{"compound": "Zn3Mg2S4Se", "space_group": "R3m", "system": "biaxially strained by +3% in the (0001) plane", "method": "PBE", "computed energy band gap [eV]": 1.73}
{"compound": "Ga2Ni3Sb2", "space_group": "C2/m", "system": "under uniaxial strain of +3% in the [100] direction, other dimensions fixed", "method": "PBE", "mean nearest-neighbor separation [angstrom]": 2.465, "shortest bond length from Ga to its first coordination sphere [angstrom]": 2.418, "distance from Ga to its farthest first-shell neighbor [angstrom]": 2.497}
{"compound": "CrMo2N3", "space_group": "Cmc2_1", "system": "biaxially strained by -1.2% in the (001) plane", "method": "PBEsol", "unit cell dimension a [angstrom]": 2.751, "unit-cell parameter b [angstrom]": 14.34, "cell parameter along the c axis [angstrom]": 5.504, "density [g cm⁻³]": 8.743, "mean nearest-neighbor separation [angstrom]": 2.062, "shortest bond length from Mo to its first coordination sphere [angstrom]": 2.081}
{"compound": "Co6WTa", "space_group": "P-6m2", "system": "biaxially strained by +0.75% in the (0001) plane", "method": "MACE-MPA-0 (machine-learned potential)", "elastic strain energy [meV/atom]": 1.955, "average in-plane stress (tensile positive) [GPa]": 3.462}
{"compound": "HfSSe", "space_group": "P3m1", "system": "-3.6% biaxial strain in the (0001) plane", "method": "PBE+D3(BJ)", "lowest optical phonon frequency at Γ (imaginary shown as negative) [cm-1]": 109.6}
{"compound": "ZnSiO3 (zinc metasilicate)", "space_group": "Imm2", "method": "MACE-MPA-0 (machine-learned potential)", "V/N [Å3/atom]": 9.2, "experiment": "ZnSiO3 (C2/c): volume = 11.05 Å³/atom (diffraction)"}
{"compound": "GaAgSeTe", "space_group": "P4mm", "method": "PBEsol", "density [g cm⁻³]": 7.450, "mean nearest-neighbor separation [angstrom]": 2.893, "unit cell dimension a [angstrom]": 3.367, "cell parameter along the c axis [angstrom]": 7.553, "⟨d⟩ from the Ag site to its 13 NNs [angstrom]": 3.160}
{"compound": "Ga3InN4", "space_group": "Pm", "system": "under uniaxial strain of +2% in the [010] direction, other dimensions fixed", "method": "PBE", "hole effective mass (harmonic mean over directions) [m_e]": 0.280, "elastic strain energy [meV/atom]": 4.114, "uniaxial stress (+ tensile, − compressive) [GPa]": 5.231}
{"compound": "Ag6CuLiO4", "space_group": "C2", "system": "biaxially strained by +1% in the (010) plane", "method": "MACE-MPA-0+D3(BJ) (machine-learned potential)", "V/N [Å3/atom]": 14.2}
{"compound": "VMo2WS8", "space_group": "Pmm2", "method": "r2SCAN+rVV10", "near-Fermi-level density of states (DOS, window half-width ≈ 0.4 eV) [states/eV per atom]": 0.217}
{"compound": "Bi2ScSbTe6", "space_group": "R3m", "method": "LDA", "hole effective mass (harmonic mean over directions) [m_e]": 0.120}
{"compound": "SnGe", "space_group": "P63mc", "system": "+0.8% uniaxial strain along [11-20]", "method": "PET-OMat-S (machine-learned potential)", "elastic strain energy [meV/atom]": 0.309, "uniaxial stress (+ tensile, − compressive) [GPa]": 0.469}